Computed values

Task: estimate the RPBE result for the RuSeTe (100) surface (Pmn2₁) (9.9 Å thin film) (remark: doubtful: it includes the strain energy of another functional's geometry).
Answer: surface energy per unit area 0.96 J/m²

Task: estimate the PBE+D3(BJ) result for the (001) surface of InGaBi2 (P-4m2) (9.6 Å film) (remark: doubtful: it includes the strain energy of another functional's geometry).
Answer: surface energy per unit area 0.47 J/m²

Measurements on HfPtSi (Pnma) find a = 6.544, b = 3.88, c = 7.5 Å (X-ray diffraction, on the paper's own axes).
Task: estimate the DFT-PBEsol result for HfPtSi (Pnma).
Answer: lattice parameter a 6.518 Å, unit-cell parameter b 3.869 Å and c 7.493 Å

Q: What does DFT (LDA) give for the AuAg₃ (001) surface (C2/m) (14.7 Å thin film)?
A: The workfunction is 5.05 eV.

Experimentally, CoC2N2S2 (C2/m) has a band gap of 3.2 eV (powder, diffuse reflectance).
Q: What does r2SCANh give for CoC2N2S2 (C2/m) (remark: doubtful: the step to a band edge, which was taken from another method's bands, may not hold here)?
A: The calculated energy gap is 1.11 eV.

Task: estimate the DFT (r2SCAN) result for a neutral Si vacancy (site 3 of 4) in Si6Ge5C (Cm) (36-atom cell).
Answer: average outward relaxation of the first-neighbor shell around the defect -0.293 Å and maximum atomic displacement in the host lattice 0.353 Å

Q: What does DFT-PBE give for a neutral Co vacancy in SrCo2P2 (I4/mmm) (25-atom cell) (remark: doubtful: the average over energy may be far from the value at the Fermi level itself, and can even change the other way)?
A: The density of states N(E) averaged over approximately E_F ± 0.4 eV is 0.687 states/eV per atom.

In experiments on BN (hexagonal, P63/mmc), the band gap is 5.9 eV (monolayer, 298 K, approximate value).
Q: What does non-SCC DFTB+LJ (tight binding) give for a sheet of boron nitride (Fmm2) (5L)?
A: The calculated energy gap is 3.77 eV.

Task: estimate the DFT-PBEsol result for the lutetium nickel borocarbide (100) surface (I4/mmm) (5.1 Å thin film).
Answer: workfunction 4.33 eV

Q: What does DFT-PBEsol give for the (001) surface of Ni3Al4 (C2/m) (4.5 Å film)?
A: The workfunction is 4.51 eV.

Q: What does hybrid DFT (HSE06) give for a sheet of BiSc₂SbTe₆?
A: The calculated energy gap is 1.36 eV.

Task: estimate the HSE03 result for the HgZnSeTe (112̄0) surface (P3m1) (8.6 Å thin film).
Answer: calculated direct band gap 1.699 eV